First-principles data

r²SCAN predicts that Ti2Ta2Nb2C3 [C2/m, no. 12] (+1.5% biaxial strain in the (001) plane) has an a-axis lattice constant of 11.07 angstrom, a unit-cell edge length b of 3.177 angstrom, a cell parameter along the c axis of 7.416 angstrom, a volumetric mass density of 8.985 g cm⁻³, an average nearest-neighbour interatomic distance of 2.144 angstrom and a shortest bond length from Ta to its first coordination sphere of 2.159 angstrom. SCAN+rVV10 predicts that SrMnSb2 [P4/nmm] (-0.75% biaxial strain in the (001) plane) has a calculated Eg of 0.0 eV. In the lab, NiSeTe (kitkaite, P-3m1) at ambient pressure shows a density of 7.19 g/cm³ (from lattice constants, X-ray). r²SCAN predicts that NiSeTe [P213] (at 5 GPa) has an a-axis lattice constant of 6.055 angstrom, a volumetric mass density of 7.938 g cm⁻³, an average nearest-neighbour interatomic distance of 2.489 angstrom, a shortest bond length from Ni to its first coordination sphere of 2.457 angstrom, a longest Ni–X distance (X = first-shell neighbor) of 2.552 angstrom and a ΔV/V0 of -5.250 %. PBEsol+DMFT gives Ta2NbW2V4 [C2/m, no. 12] (on the lattice of Ta2NbW2Mo4) a calculated Eg of 0.0 eV. PBEsol+DMFT gives NiPtIn3 [P2/m, no. 10] a calculated Eg of 0.0 eV. In experiments on unstrained CaSiO3 (P-1), the volume is 13.26 Å³/atom (diffraction). rigid-ion Morse (force field) gives cubic CaSiO3 perovskite (-4.5% uniaxial strain along [001]) a volume per atom of 10 Å³/atom. GGA-PBEsol gives BaRhIrSi2 [I-4m2, no. 119] a formation energy of -0.9 eV per atom. r²SCAN predicts that RaAs2O6 [P-31m] (+1.6% uniaxial strain along [1-100]) has an effective mass of electrons of 0.41 m0. LAK predicts that Li2Ti7Nb6O30 [P3] (remark: doubtful) has an effective mass of electrons of 2.02 m0. rev-vdW-DF2 predicts that MnGeSe4 [P2/m, no. 10] (no spin) has an a-axis lattice constant of 6.054 angstrom, a unit-cell edge length b of 3.361 angstrom, a cell parameter along the c axis of 6.495 angstrom, a volumetric mass density of 5.924 g cm⁻³ and an average nearest-neighbour interatomic distance of 2.425 angstrom. r2SCAN+rVV10 gives C12H14MnN4O14 [P-1, no. 2] (at 1 GPa) a longest Mn–X distance (X = first-shell neighbor) of 2.180 angstrom and a ΔV/V0 of -4.302 %. GGA-PBEsol predicts that LaCoGe [P4/nmm, no. 129] (-1.5% biaxial strain in the (001) plane) has a magnetization M of 0.1 Bohr magnetons per atom.